Calculated properties

InScSb2S6 [R3m], (0001)-plane biaxial strain: -1.5% by PBE0 => computed band-gap energy 1.53 eV
B5N3PAs [Imm2], shear strain of +2.25% between the [001] and [100] directions by r2SCAN0 => computed band-gap energy 2.12 eV
ZnAg3CuHf [R3m] by HSE03+SOC => computed band-gap energy 0.00 eV
niobium(V) oxide [Pmmn] by HSE06+D3(BJ) => computed band-gap energy 3.81 eV; vs measured: Nb2O5 (phase not stated): band gap 3.4 eV (approximate)
Zn2Li2Ca3P4 [P-3m1] by DFT-PBEsol => computed band-gap energy 0.59 eV
Ru2CaSiP [I4mm], in the SrRu2SiP lattice by hybrid DFT (HSE06) => computed band-gap energy 0.00 eV
Pt3V [Pm-3m], +2% [111] uniaxial strain by hybrid DFT (HSE06) => computed band-gap energy 0.00 eV
GaInS2Se [Cm], (001)-plane biaxial strain: +2.25% by DFT (LDA) => computed band-gap energy 0.22 eV
germanium(IV) sulfide [I-42d] by DD-r2SCANH => computed band-gap energy 4.10 eV; vs measured: GeS2 (amorphous): optical gap 3.15 eV
half-Heusler BiRhHf by DFT-PBEsol => computed band-gap energy 0.30 eV
Cu3RbSe2 [P-3m1] by DD-r2SCANH => computed band-gap energy 2.71 eV
HfNi2Cu [I4/mmm] by hybrid DFT (HSE06) => computed band-gap energy 0.00 eV
Al3ScN4 [P3m1], under biaxial strain of -3% in the (0001) plane, other dimensions fixed by DD-r2SCANH => computed band-gap energy 4.70 eV
Al4Ni3Fe [P4/mmm], (100)-plane biaxial strain: -1.2% by DFT (LDA) => computed band-gap energy 0.00 eV
Al2CuTi [P4/mmm] by HISS => computed band-gap energy 0.00 eV
Al4InP2Sb3 [R3m] by hybrid DFT (HSE06) => computed band-gap energy 0.26 eV
ZnCsI3 [Cmc21], at a pressure of 1.5 GPa by r2SCAN+D3(BJ)-ATM => computed band-gap energy 3.49 eV
LiBaSF [P4/nmm] by CAM-B3LYP => computed band-gap energy 7.69 eV
lanthanum yttrium oxide [P-3m1], +2% [0001] uniaxial strain by mBEEF => computed band-gap energy 4.70 eV
lithium peroxide [C2/m], uniaxially strained by -3.6% along [010], zero transverse strain by PBE0-1/3 => computed band-gap energy 6.64 eV; vs measured: unstrained LiO (P63/mmc): optical gap 3.0 eV (powder, 295 K, UV/Vis diffuse reflectance)
alpha-quartz silicon dioxide [P3221], shear strain of +4.5% between the [1-100] and [0001] directions by hybrid DFT (HSE06) => computed band-gap energy 7.61 eV; vs measured: SiO2 (P3221): optical gap 8.5 eV (the onset of absorption, not the exciton's peak, at 80 K, by optical absorption, on a single crystal)
LaH2I [P-3m1], +3.6% shear strain between [11-20] and [0001] by HSE06+D3 => computed band-gap energy 2.99 eV
Ga2CaS2Te2 [C2] by hybrid DFT (HSE06) => computed band-gap energy 3.14 eV
MgLiRbO2 [C2/m] by PBE0 => computed band-gap energy 5.68 eV